Simulation summary

At the HSE06 hybrid DFT level, Sr2TiSnO6 (strontium titanium tin oxide) (P4/mmm, #123) shows a computed band gap of 3.44 eV.
According to PBE+D3(BJ), a sheet of MoSeTe (two layers, turned 180°, Te over Mo) (remark: doubtful) has an electron affinity of 4.70 eV.
At the WC level, AlGaPAs (R3m, #160) (periodic 1/1 multilayer) shows a volume of 21.9 Å³/atom.
According to DFT (PBEsol), HfTiSiGe (Pmmm, #47) (periodic 1/1 multilayer) has a computed band gap of 0.00 eV.
At the optB88-vdW level, an atomically thin sheet of GaS (gallium sulfide) (2L, θ = 180°, S-over-hollow registry) shows an ionization energy of 5.93 eV.
At the SCAN level, a sheet of Si (remark: doubtful) shows a work function of 4.68 eV.
Experiment gives CuInS2 (I-42d) a formation enthalpy of -222 kJ/mol, or -0.574 eV per atom (give or take 0.034, from 902 to 1,110 K, by Knudsen-cell mass spectrometry). According to r2SCAN+D4, CuAu-ordered CuInS2 (P-4m2) (remark: doubtful: it includes the strain energy of another functional's geometry) has a formation energy of -0.68 eV/atom.
At the PW91 level, Heusler Co2MnSb (Fm-3m, #225) shows a net magnetic moment of 1.50 μB/atom.
At the SevenNet-0 (machine-learned potential) level, Hg2Zn2SeSTe2 (P3m1, #156) (periodic 2/2 multilayer) shows a volume of 29.3 Å³/atom.
At the DFT (PBE) level, InGaPAs (Pm) (1 + 1 superlattice) shows a volume of 25.0 Å³/atom.
At the PBE+D3(BJ) level, an atomically thin sheet of Al2GeI2 (parallel bilayer, I-on-Ge stacking) shows a lattice constant a of 3.874 Å, a mean distance to the nearest neighbour of 2.742 Å, a height between the outermost atoms of 16.48 Å and a spacing of the two layers' centres of 9.978 Å.
At the HSE06@PBE level, an atomically thin sheet of MoSe2 (molybdenum selenide) (bilayer, one layer rotated by 180°, Se directly above Se) shows a computed band gap of 1.91 eV.
At the PBE+D3(BJ) level, an atomically thin sheet of HfSe2 (hafnium selenide) shows an electron affinity of 4.96 eV.
At the HSEsol level, an atomically thin sheet of ZrSSe (parallel bilayer, S-on-Zr stacking) shows a computed smallest direct gap of 1.857 eV.
At the DFT-LDA level, an atomically thin sheet of MoS2 (molybdenum sulfide) (bilayer, one layer rotated by 180°, S directly above Mo) shows an ionization energy of 5.62 eV.
At the DFT-LDA level, SnSiGe (Pmma, #51) (periodic 1/1 multilayer) shows a density of states within about 0.4 eV of the Fermi level of 0.123 states/eV per atom.